Computed values

Formula	Space group	Case	Theory	Remark	Result	observed
β-PdZn	P4/mmm	keeping the FePd lattice	WC	-	density of electronic states g(E) within roughly 0.2 eV on either side of the Fermi level 0.268 states/eV per atom; average Fermi velocity 10.43 10⁵ m/s	-
antifluorite Li₂S	-	-	GW (G₀W₀@PBE)	-	calculated band gap 5.10 eV	-
ordered Cd₀.₅Zn₀.₅Te	P3m1	(0001) biaxial strain, ε = +1%	DFT-PBE	-	volume 33.3 Å^3/atom	-
ordered W₀.₇₅Mo₀.₂₅Se₂	Pmm2	(010) biaxial strain, ε = +0.75%	vdW-DF	doubtful	electron effective mass m* 0.77 m₀	-
alpha-MgCl2	R-3m	+2.4% biaxial strain in the (0001) plane	r²SCAN+D4	-	strain-induced change in total energy 6.606 meV per atom; mean in-plane stress (negative in compression) 2.009 GPa	-
ordered GaSb₀.₂₅As₀.₇₅	P4̄3m	-	rSCAN	-	volume 24.3 Å^3/atom	-
HgSnSe₂	Cm	-	PBE+D3(BJ)	-	arithmetic mean of the Voigt and Reuss shear moduli 15.17 GPa; Hill-averaged Young's modulus 38.93 GPa; Poisson's ratio (Hill) 0.283	-
ordered Zr₀.₅Ti₀.₅C	R3̄m	-	PET-OMAD-S (machine-learned potential)	-	frequency of the lowest Γ-point optical mode (negative values denote imaginary frequencies) 217.5 cm-1	-
CuCa₂O₂Cl₂	I4/mmm	-	SevenNet-0 (machine-learned potential)	-	volume 16.6 Å^3/atom	volume 15.99 Å³/atom (diffraction)
WMoP₂Br₂	P6̄m2	-	DFT (LDA)	-	formation energy from the elements -0.27 eV per atom	-
Ge₃TiO₈	Immm	keeping the Ge₃SiO₈ lattice	DFT-PBEsol	-	mean nearest-neighbour (NN) spacing 1.856 Å; average of the 6 shortest interatomic distances from the Ti site 1.899 Å	-
Pb₂CGe	P4̄m2	-	PET-OMat-S (machine-learned potential)	-	formation energy from the elements 0.96 eV per atom	-
LiAsF6	R-3	-1% uniaxial strain along [11-20]	PBE0@PBE	-	calculated band gap 8.38 eV	-
Rh₂NiF₈	P2₁/c	-	PBE+U	-	net magnetic moment μ 0.26 μ_B/atom	-
Ga₂Zn₃Ag₃	Pmm2	-	DFT-r2SCAN	-	density ρ 8.563 g/cm^3; mean nearest-neighbour (NN) spacing 2.728 Å; cell length a 4.835 Å; b lattice parameter 5.575 Å; c lattice constant 4.742 Å; average of the 12 shortest interatomic distances from the Ga site 2.830 Å	-
SnCdO₃	C2/m	-	DFT-PBE	doubtful	hole eff. mass (directional harmonic avg.) 2.080 m₀	-